* tetragonal LuInOSe2 (P4/nmm, no. 129): HSE06 formation energy per atom -1.85 eV/atom
* hexagonal SrAg5 (P6/mmm, no. 191), +3% biaxial strain in the (11-20) plane: optB88-vdW electronic density of states near the Fermi level (within about 0.2 eV) 0.389 states/eV per atom, average in-plane normal stress (+ tensile, − compressive) 2.840 GPa
* trigonal CoNiCuSn2 (P3m1, no. 156): r²SCAN lowest zone-center optical phonon frequency (negative if imaginary) 108.8 1/cm
* cubic MgLaCu2 (Fm-3m, no. 225), +3.6% biaxial strain in the (111) plane, other dimensions held: HSE06 lowest zone-center optical phonon frequency (negative if imaginary) 49.02 1/cm
* Cs2MgSnTe4 (I-42m): r²SCAN lattice constant a 9.277 Å, unit-cell parameter c 7.491 Å, crystallographic density Dx 4.736 g/cm3, average nearest-neighbour interatomic distance 3.032 Å
* orthorhombic In4NSb3 (Pmm2, no. 25): r²SCAN V/N 29.1 Å³ per atom
* orthorhombic Bi3SbS4O4 (Amm2, no. 38): MACE-MPA-0 (machine-learned potential) G_VRH 25.21 GPa, E_VRH 69.09 GPa, highest phonon frequency at q = 0 for the cell used in the calculation 540.9 1/cm, Poisson's ratio νH in the Hill approximation 0.371, polycrystalline longitudinal sound velocity 4.190 km/s, isotropic aggregate VS 1.900 km/s
* defect stannite zinc selenogallate: LC-ωPBE theoretical direct gap Eg,dir 6.592 eV; vs expt.: band gap 2.32 eV (defective stannite, single crystal, 298 K, optical absorption)
* tetragonal Zr8FeNiCo2 (P422, no. 89): EAM (force field) (remark: doubtful: it relaxed to a cell whose proportions differ from the given one's by over 8%) B0 128 GPa
* tetragonal Ga4GeBi2Se (I-42m, no. 121): r²SCAN V/N 27.8 Å³ per atom
* rhombohedral Mg2Cd3S5 (R3m, no. 160), +0.75% biaxial strain in the (0001) plane: MS1 strain energy per atom 0.762 meV atom⁻¹, average in-plane normal stress (+ tensile, − compressive) 0.784 GPa
* monoclinic InGaAl2Sb4 (Cm, no. 8): mBEEF formation energy per atom -0.23 eV/atom